ordered Zr0.5Ti0.5S1.5Se0.5 [P3m1]; PBE+D3(BJ); unit-cell parameter a: 3.531 Å; cell parameter along the c axis: 11.45 Å
ZrSiSe (zirconium silicon selenide) [P4/nmm], (101)-oriented surface, 13.2 Å film; MACE-MPA-0+D3(BJ) (machine-learned potential); surface energy σ: 1.7 J m-2
ScTaPd2Sn2(11-20) slab [R3m], 6.7 Å film; GGA-PBE; average nearest-neighbor distance: 2.676 Å; slab thickness between the outermost nuclei: 4.879 Å; shortest interatomic distance d_min: 2.592 Å
GeSi2N4(010) slab [P21/m], 4.4 Å film; PBE0@PBE; calculated E_g: 2.7 eV
VCoSi [F-43m], neutral missing Co atom, 24-atom cell, from the pure elements; GGA-PBE; formation energy: 3.1 eV
Ni3Sn-type MoRh3(0001) slab, 4.4 Å film; GGA-PBE; average nearest-neighbor distance: 2.536 Å; slab thickness between the outermost nuclei: 2.133 Å; shortest interatomic distance d_min: 2.536 Å
CuP2 (copper diphosphide) [P21/c], neutral interstitial Cu, 24-atom cell; optB88-vdW; calculated largest energy gap near the Fermi level: 0.528 eV; calculated ε(lowest unoccupied) − ε(highest occupied): 0.000 eV [experimental value: undoped CuP2 (P21/c): band gap 1.55 eV (optical absorption edge at room temperature)]
Pt2GeSi [Pmma], (100) surface, 5.0 Å film; LDA (remark: doubtful: it includes the strain energy of another functional's geometry); surface energy σ: 1.1 J m-2
K3Au3Sb2 [R-3m], substitutional Mg impurity at the Au site, 1 in 12; GGA-PBE (remark: doubtful); substitutional energy: 0.2 eV
ordered H2Cd0.5Zn0.5O2 [P2/m], 2D sheet, 1 layer; MACE-MPA-0+D3(BJ) (machine-learned potential); cleaving energy: 0.4 J m-2
anti-CdI2-type Ti2O [P-3m1], (10-11) surface, 11.4 Å film; GGA-PBE; average nearest-neighbor distance: 2.095 Å; slab thickness between the outermost nuclei: 9.435 Å; shortest interatomic distance d_min: 2.061 Å
Ga7AsP3Sb3 [R3]; GGA-PBEsol; volume per atom: 24 A^3/atom
ordered Ta0.5Nb0.5C(10-10) slab [R-3m], 4.6 Å film; GGA-PBE; WF: 4.4 eV
hexagonal lanthanum(III) chloride; GW (G0W0@PBEsol); calculated E_g: 7.1 eV [experimental value: band gap 7.0 eV]
NiAl [R-3m], (11-20) surface, 5.4 Å film; GGA-PBEsol; surface energy σ: 1.9 J m-2
ordered Al0.25Ga0.75Sb [P-43m], substitutional Sn impurity at the Ga site, 1 in 12; GGA-PBE (remark: doubtful); substitutional energy: 0.8 eV